{"formula": "Ba4PC", "sg": "P2/m", "xc": "MACE-MPA-0 (machine-learned potential)", "volume [Å³/atom]": 45.3}
{"formula": "Al2Ga2B3P7", "sg": "I-4m2", "xc": "PBEsol", "volume [Å³/atom]": 16.2}
{"formula": "magnesium bismuth oxide MgBi2O6", "sg": "P-31m", "xc": "PBEsol", "formation energy [eV/atom]": -1.22}
{"formula": "SnCdAg2S2Se2", "sg": "C2", "xc": "r2SCAN+D3(BJ)", "hole mass (harmonic mean over directions) [m_e]": 0.224}
{"formula": "calcium indium vanadium fluoride CaInVF6", "sg": "P312", "xc": "PBEsol", "formation energy [eV/atom]": -2.88}
{"formula": "LaGa6 intermetallic", "sg": "P4/mmm", "xc": "r²SCAN", "density [g/cm³]": 6.507, "mean distance to the nearest neighbour [Å]": 2.571, "lattice constant a [Å]": 4.299, "lattice constant c [Å]": 7.694, "mean distance from the La site to its 16 nearest neighbours [Å]": 3.337}
{"formula": "Ga2In3P4As", "sg": "Imm2", "case": "biaxially strained by -1.5% in the (001) plane", "xc": "DD-r2SCANH", "calculated smallest direct gap [eV]": 1.494}
{"formula": "yttrium scandium germanide YScGe2", "sg": "Amm2", "xc": "r²SCAN", "density of states within about 0.2 eV of the Fermi level [states/eV per atom]": 0.475, "mean Fermi velocity [10⁵ m/s]": 4.764, "Drude plasma energy (mean over directions) [eV]": 3.825, "resistivity times mean free path, ρλ (mean over directions) [10⁻¹⁶ Ω m²]": 17.34}
{"formula": "CuSnF6", "sg": "P-1", "case": "-3% uniaxial strain along [010]", "xc": "MN15", "largest spin moment on one atom [μB]": 0.856}
{"formula": "ScMo5 intermetallic", "sg": "P4/mmm", "xc": "PBEsol", "remark": "without LO-TO splitting", "highest zone-center phonon [cm-1]": 261}
{"formula": "ordered Mg0.25Hg0.75O", "sg": "Pmmm", "xc": "TPSS", "density of states within about 0.2 eV of the Fermi level [states/eV per atom]": 0.211}
{"formula": "KTlI2", "sg": "R3m", "case": "+4.5% uniaxial strain along [11-20], other dimensions held", "xc": "PET-OMat-S (machine-learned potential)", "energy relative to the unstrained cell [meV/atom]": 4.536, "uniaxial stress, positive in tension [GPa]": 0.671}
{"formula": "Zn3Be2Se3TeS", "sg": "Cm", "xc": "PET-OMat-S (machine-learned potential)", "formation energy [eV/atom]": -0.69}
{"formula": "Li2S", "sg": "Pnma", "xc": "r2SCAN+D3(BJ)", "volume [Å³/atom]": 13.9, "lab value": "Li2S (Fm-3m): volume = 15.62 Å³/atom (diffraction)"}
{"formula": "Ta2In intermetallic", "sg": "I4/mmm", "case": "using the V2In cell parameters", "xc": "r2SCAN+rVV10", "density of states within about 0.2 eV of the Fermi level [states/eV per atom]": 0.568, "mean Fermi velocity [10⁵ m/s]": 4.564}
{"formula": "Ga4Si", "sg": "I4/m", "xc": "PBEsol", "volume [Å³/atom]": 17.1}
{"formula": "AuCuAg2Cs4Te4", "sg": "Imm2", "xc": "LDA", "remark": "doubtful: it includes the strain energy of another functional's geometry", "formation energy [eV/atom]": -0.63}
{"formula": "calcium palladium zinc phosphide Ca2PdZnP2", "sg": "P-6m2", "xc": "r²SCAN", "density of states within about 0.2 eV of the Fermi level [states/eV per atom]": 0.392, "Drude plasma energy (mean over directions) [eV]": 3.464, "Drude plasma energy (in the basal plane) [eV]": 3.909, "Drude plasma energy (along c) [eV]": 2.329, "resistivity times mean free path, ρλ (mean over directions) [10⁻¹⁶ Ω m²]": 22.83, "resistivity times mean free path, ρλ (in the basal plane) [10⁻¹⁶ Ω m²]": 19.53}
{"formula": "AuCu3Zn4 intermetallic", "sg": "P4/mmm", "case": "+4.5% [100]/[001] shear strain", "xc": "r2SCAN+SOC", "calculated band gap [eV]": 0.00}
{"formula": "Al2B", "sg": "P-3m1", "xc": "BEEF-vdW", "remark": "without LO-TO splitting", "highest zone-center phonon [cm-1]": 600}
{"formula": "ZrRuFeSn intermetallic", "sg": "F-43m", "case": "[110] axis strained by +2.4%, remaining dimensions unchanged", "xc": "HSE06", "calculated band gap [eV]": 1.12}
{"formula": "scandium silver sulfide ScAgS2", "sg": "P3m1", "xc": "r²SCAN", "electron effective mass [m_e]": 0.92}
{"formula": "Nb3V2Ge", "sg": "Cmmm", "xc": "BLYP", "remark": "doubtful: it includes the strain energy of another functional's geometry", "formation energy [eV/atom]": -0.02}
{"formula": "Nb3TaAs4P4", "sg": "P1", "xc": "PBEsol", "transverse speed of sound in a polycrystal [km/s]": 3.729, "elastic Debye temperature [K]": 480.4}
{"formula": "Ga6PAs5", "sg": "C222", "xc": "HLE17", "electron effective mass [m_e]": 0.05}
{"formula": "PdTaGeSi", "sg": "Pmn21", "xc": "PET-MAD-S 1.6 (machine-learned potential)", "shear modulus (Hill average) [GPa]": 58.32, "Young's modulus (Hill average) [GPa]": 153.4, "Poisson's ratio (Hill average)": 0.315, "longitudinal speed of sound in a polycrystal [km/s]": 4.656, "transverse speed of sound in a polycrystal [km/s]": 2.418, "elastic Debye temperature [K]": 318.7}
{"formula": "hafnium zirconium titanium nitride Hf2ZrTi3N6", "sg": "C2/m", "case": "+1.6% uniaxial strain parallel to [100]", "xc": "MS1", "volume [Å³/atom]": 10.7}
{"formula": "Pb2Si2CGe3", "sg": "Cm", "xc": "r²SCAN", "formation energy [eV/atom]": 0.40}
{"formula": "SnAg2Au2Ba2Ge3", "sg": "C2", "xc": "PET-OMat-S (machine-learned potential)", "remark": "doubtful: the cell and its end members may not have kept one structure", "energy of mixing from BaAuAgGe2 and BaAuAgSn2 in the I-4m2 structure [meV/atom]": -1.828}
{"formula": "Au3Ag2In intermetallic", "sg": "P-6m2", "xc": "rev-vdW-DF2", "density of states within about 0.2 eV of the Fermi level [states/eV per atom]": 0.285}
{"formula": "K2Cs2OCl2", "sg": "I4/mmm", "xc": "SCAN", "formation energy [eV/atom]": -1.81}
{"formula": "ordered Mg0.8Zn0.2O", "sg": "C2/m", "xc": "PBEsol", "lowest optical phonon at the zone centre (negative if imaginary) [cm⁻¹]": 146.6, "mean electronic relative permittivity": 3.506, "mean lattice thermal conductivity at 300 K [W/(m K)]": 15.15, "mean lattice thermal conductivity at 300 K with a single isotope of each element [W/(m K)]": 15.71, "long-wavelength refractive index (mean over directions)": 1.873}